DFT results

According to PBE+D3(BJ), a two-dimensional (2D) nanosheet of ZrSSe (R3m, No. 160) (2 layers) (remark: doubtful) has a valence band maximum below the vacuum level of 6.42 eV.
At the r2SCAN+D3(BJ) level, a sheet of Sn3Se5S (R3) (1 layer) (remark: doubtful) shows a valence band maximum below the vacuum level of 6.41 eV.
According to PBE+rVV10L, the (100) facet of alpha-PbO2-type SnO₂ (Pbcn, No. 60) (7.2 Å film) has a valence band maximum below the vacuum level of 7.94 eV. Measurements on SnO2 (rutile, P42/mnm) find an ionisation energy of 8.5 eV.
According to DFT-PBEsol, the (010) facet of TiSiO₄ (Cmmm, No. 65) (12.6 Å film) has a valence band maximum below the vacuum level of 7.69 eV.
According to rSCAN, the (11-20) surface of Al2NP (R3m) (3.5 Å film) has a valence band maximum below the vacuum level of 6.19 eV.
According to optB88-vdW, a sheet of WMo2S3Se3 (Cm) (2 layers) (remark: doubtful) has a valence band maximum below the vacuum level of 5.57 eV.
According to DFT-PBEsol, the (11-20) surface of HgCd2S2Se (P3m1) (6.3 Å film) has a valence band maximum below the vacuum level of 5.67 eV.
According to PBE+D3, the (001) surface of Mg2ZnO3 (Immm) (17.9 Å film) has a valence band maximum below the vacuum level of 4.18 eV.
According to DFT-HSE06, the (001) surface of alpha-MgH2 (P42/mnm) (4.5 Å film) has a valence band maximum below the vacuum level of 5.71 eV.
According to HSE06@PBE, the (100) facet of α-CdSO₄ (13.0 Å film) has a valence band maximum below the vacuum level of 9.02 eV.
According to r2SCAN+D3(BJ)-ATM, the (010) surface of Ga3AlAs2P2 (Cm) (5.9 Å film) has a valence band maximum below the vacuum level of 5.52 eV.
At the DFT (LDA) level, a two-dimensional (2D) nanosheet of SnS₂ shows a valence band maximum below the vacuum level of 6.80 eV.
At the DFT-PBEsol level, the (11-20) facet of In₃AlP₄ (P3m1, No. 156) (8.1 Å film) shows a valence band maximum below the vacuum level of 5.51 eV.
At the DFT-PBEsol level, the (11-20) facet of ScGaAlN₃ (P3m1, No. 156) (8.1 Å film) shows a valence band maximum below the vacuum level of 4.59 eV.
According to DFT-r2SCAN, the (10-10) facet of wurtzite ZnO (8.5 Å film) has a valence band maximum below the vacuum level of 5.87 eV. Experimentally, it has an ionisation energy of 7.82 eV ((10-10) face).
At the DFT-PBE level, a slab model of the (110) surface of GaSb (about 11 Å thick, with As for the outermost Sb) shows a valence band maximum below the vacuum level of 4.61 eV.